DFT results

With DFT-PBEsol, we obtain for Mg₂HgTe₃ in I4̄m2, #119 a calculated direct band gap of 1.018 eV.
Calculations on Sc₂AgGeN₄ in P6̄m2, #187 (shear strain of +1.5% between the [0001] and [112̄0] directions) with DFT-PBE yield a strain energy Es of 0.597 meV per atom and a shear stress component of 0.953 GPa.
With DFT-PBEsol, we obtain for Li₂NiAlO₄ in C2/m, #12 a shortest Ni–X distance (X in the first shell) of 1.924 Å and a largest Ni–ligand distance in the first coordination shell of 1.968 Å.
Calculations on Fe₂PtNi in Pmm2, #25 with EAM (force field) yield a volume of 11.7 Å3/atom.
Calculations on Na₆BiSbO₈ in P2, #3 with DFT-PBEsol yield a heat of formation of -1.59 eV per atom.
Calculations on InTe in C2/m, #12 (at the lattice parameters of InSe) with DFT-PBEsol yield a calculated Eg of 0.00 eV. When unstrained InTe (tetragonal TlSe-type, I4/mcm) is measured, the band gap is 0.4 eV (77 K, scanning tunnelling spectroscopy).
Calculations on Co₂NiGe₆ in P3̄m1, #164 with SevenNet-0 (machine-learned potential) (remark: without LO-TO splitting) yield a top zone-centre optical mode of 233 cm-1.
Calculations on wurtzite GaN in P6₃mc, #186 with PET-OMat-S (machine-learned potential) yield a lowest zone-center optical phonon frequency (negative if imaginary) of 147.0 cm-1.
With DFT-PBEsol, we obtain for Fe₃AlH in Pm3̄m, #221 (↑↓↑↓ spin stacking of (111) planes) a density of states N(E) averaged over approximately EF ± 0.4 eV of 1.015 states/eV per atom, a largest atomic spin magnetic moment of 1.543 Bohr magnetons and a relative energy vs. the run started from ferromagnetic order of 103.9 meV per Fe atom.
Calculations on a 2D sheet of ZrPI (biaxially strained in plane by +1%) with DFT-PBEsol (remark: doubtful) yield a valence band maximum below the vacuum level of 6.47 eV.
With MACE-MPA-0 (machine-learned potential), we obtain for Pb₂HfRuO₆ in P4mm, #99 a heat of formation of -1.89 eV per atom.
Calculations on HgCd₃S₃Se in P3m1, #156 with PET-OMat-S (machine-learned potential) (remark: without LO-TO splitting) yield a top zone-centre optical mode of 272 cm-1.
Calculations on BaCoFeAs₂ in I4̄m2, #119 ((001) in-plane biaxial strain of +2%) with DFT-PBEsol yield a lattice strain perpendicular to the (001) planes of -2.233 %.
With RPBE, we obtain for a 2D sheet of Hf₃Zr₂S₁₀ (uniaxial Δa/a0 = +0.5%, with a the shortest lattice vector) a valence band maximum below the vacuum level of 6.40 eV.
Calculations on ScInGa₂N₄ in Pm, #6 (+1.5% uniaxial strain parallel to [100]) with DFT-PBE yield a volume of 13.5 Å3/atom.
Calculations on Na2Be2O3 in P21/c (+1.12% shear strain between [001] and [010]) with CHGNet 0.3.0 (machine-learned potential) yield a lowest zone-center optical phonon frequency (negative if imaginary) of 112.2 cm-1.